DFT results

Calculations on Mg1 Pt2 Sc1 Y1 [F222] with DFT (r2SCAN) yield a volume of 21 Å³ per atom.

Calculations on Br4 Cs2 Hf1 I2 [I4/mmm] with DFT (PBEsol) yield a volume of 38 Å³ per atom.

Calculations on MgK2ZnH6 [Fm-3m] with PBEsol+D3(BJ) yield a volume of 11 Å³ per atom.

Calculations on Hf5W [P4/mmm] with GAM yield a volume of 21 Å³ per atom.

With r2SCAN+rVV10, we obtain for ZrV2S4Se2 [P-3m1] (-1.5% biaxial strain in the (0001) plane) a volume of 20 Å³ per atom.

With hybrid DFT (HSE06), we obtain for MgMnC2O6 [R-3] (-1.5% biaxial strain in the (10-10) plane) a volume of 10 Å³ per atom.

Calculations on CO2 [R-3c] (at 1 GPa) with HSE06+D3(BJ) yield a volume of 14 Å³ per atom. When CO2 (Pa-3) at ambient pressure is measured, the volume is 14.82 Å³/atom (150 K, diffraction).

Calculations on Nb2WTiC4 [P3m1] with DFT (r2SCAN) yield a volume of 11 Å³ per atom.

Calculations on Li2 Na1 P2 Y1 [P-3m1] with DFT (r2SCAN) yield a volume of 18 Å³ per atom.

With DFT (PBEsol), we obtain for Al2 N4 Sn1 Zn1 [I-4] a volume of 12 Å³ per atom.

With hybrid DFT (HSE06), we obtain for Ca2 Ge2 Ni1 Pt1 [P-4m2] a volume of 20 Å³ per atom.

Calculations on Ba1 Bi2 Na4 [R-3m] with hybrid DFT (HSE06) yield a volume of 33 Å³ per atom.

Calculations on wurtzite MgTe with HSE12s yield a volume of 34 Å³ per atom. In experiments on MgTe (P63mc), the volume is 32.42 Å³/atom (diffraction).

With hybrid DFT (HSE06), we obtain for LaAg2Al2 [I4/mmm] (-1.5% biaxial strain in the (110) plane) a volume of 21 Å³ per atom.

With HSE12s, we obtain for Ir2 Ni1 Ta1 [P4/mmm] a volume of 14 Å³ per atom.

Calculations on Cd3 Hg1 S1 Te4 Zn1 [Cm] with MACE-MPA-0 (machine-learned potential) yield a volume of 33 Å³ per atom.

With DFT (r2SCAN), we obtain for C1 Ni1 Ti1 [P-62m] a volume of 10 Å³ per atom.

Calculations on Cd1 S4 Te1 Zn4 [R3m] with DFT (PBEsol) yield a volume of 22 Å³ per atom.

Calculations on Ta7Mo [Cmmm] with SevenNet-l3i5 (machine-learned potential) yield a volume of 18 Å³ per atom.

Calculations on In2 Mg1 Se4 [I-42m] (-0.8% biaxial strain in the (110) plane) with DFT (PBEsol) yield a volume of 27 Å³ per atom.

Calculations on S3 Se3 Ti1 Zr2 [P3m1] with r2SCAN+D3(BJ) yield a volume of 23 Å³ per atom.

Calculations on ordered Si0.5Ge0.5 [P-6m2] with MS1 yield a volume of 21 Å³ per atom.

With DFT (r2SCAN), we obtain for Ca1 Cu3 Sc2 [P4/mmm] a volume of 18 Å³ per atom.

With r2SCAN-L, we obtain for C1 Mo1 [Cmcm] a volume of 11 Å³ per atom.

Calculations on Ge3 W2 [I4/mmm] with PET-OMat-S (machine-learned potential) yield a volume of 15 Å³ per atom.

Calculations on Ag1 Ca1 Ge2 Si1 [I4mm] with PET-OMat-S (machine-learned potential) yield a volume of 21 Å³ per atom.

Calculations on ordered Rb0.5Li0.5O [P6_3/mmc] with DFT (LDA) yield a volume of 13 Å³ per atom.

Calculations on FeSi-type RhSn with DFT (r2SCAN) yield a volume of 17 Å³ per atom. As measured, it has a volume of 16.92 Å³/atom (diffraction).

Calculations on As3 In4 N1 [P3m1] with TM yield a volume of 25 Å³ per atom.

Calculations on In2 Mn1 Zr6 [P-62m] with SevenNet-l3i5 (machine-learned potential) yield a volume of 22 Å³ per atom.

Calculations on O5 Sc2 Sr2 [C2/m] (at 2.5 GPa) with DFT (PBEsol) yield a volume of 13 Å³ per atom.

Calculations on LiSeSbS [Pm] with PET-OMat-S (machine-learned potential) yield a volume of 24 Å³ per atom.